| Compound | Space group | System | Functional | Remark | Result | experiment |
|---|---|---|---|---|---|---|
| ordered AgCl0.5I0.25Br0.25 | Ama2 | - | GFN1-xTB (tight binding) | - | average electron effective mass 0.74 mₑ | - |
| MnPt2PdCo2 | P4mm | - | rVV10 | - | minimum optical phonon frequency ω_min at the Γ point (imaginary modes negative) 67.33 cm-1 | - |
| C4H20B4Cl2N2O6 | P-1 | - | G0W0+BSE | - | binding energy E_bind of the lowest momentum-direct exciton 2.466 eV; energy of the lowest optically active exciton 5.348 eV; n(589 nm) with excitonic effects 1.576 | - |
| Ta5VCo10 | Immm | +1.5% biaxial strain in the (001) plane | HSE06 hybrid DFT | - | magnetic moment per atom 0.55 Bohr magnetons per atom | - |
| ordered ZrPtTe1.5Se2.5 | Pm | - | HSE06 hybrid DFT | - | theoretical bandgap energy 0.00 eV | - |
| Pd2NiPtGe2 | P-4m2 | - | DFT (PBEsol) | - | DOS near E_F (about ±0.2 eV) 0.189 states/eV per atom | - |
| Ca2MnBiO6 | C2/m | -2.4% uniaxial strain along [010] | PBEsol+DMFT | - | long-time d-shell moment in the paramagnet (maximum over sites) 3.135 μB; largest equal-time local magnetic moment of any d shell 3.336 μB | - |
| orthorhombic SiSe2 | Ibam | -3% biaxial strain in the (001) plane | MACE-MPA-0+D3(BJ) (machine-learned potential) | without LO-TO splitting | highest-frequency Γ mode without LO–TO splitting 445 cm-1 | unstrained SiSe2 (bulk chain structure of edge-sharing tetrahedra, Ibam): highest zone-centre phonon = 515 cm⁻¹ (Raman) |
| Ti2PtAl3 | Cmmm | +4.5% shear strain between [100] and [010] | DFT (PBEsol) | - | theoretical bandgap energy 0.00 eV | - |
| Pb3Hg2ZnTe6 | Cm | - | DFT (PBEsol) | - | theoretical E_g^dir 0.800 eV | - |
| Pd7In | I4/mmm | at 5 GPa | r2SCAN meta-GGA | - | cell volume per atom 15.1 Å³/atom | - |
| zinc orthosilicate-II | - | at 7.5 GPa | DFT (PBEsol) | - | cell volume per atom 10.8 Å³/atom | Zn2SiO4 (R-3) at ambient pressure: volume = 12.42 Å³/atom (diffraction) |
| Ru3PtNiAl5 | P4mm | - | DFT (PBEsol) | - | cell volume per atom 13.1 Å³/atom | - |
| AgGa2PSe2 | I-4m2 | - | TASK | - | directionally averaged hole effective mass (harmonic mean) 0.365 mₑ | - |
| α-ditantalum carbide | - | +3.38% shear strain between [1-100] and [0001] | GW (G₀W₀@PBE) | - | theoretical bandgap energy 0.00 eV | unstrained Ta2C (P-3m1): band gap = 0 eV (a metal, no gap) |
| LiLa2RuO6 | C2/m | - | WC | - | magnetic moment per atom 0.30 Bohr magnetons per atom | - |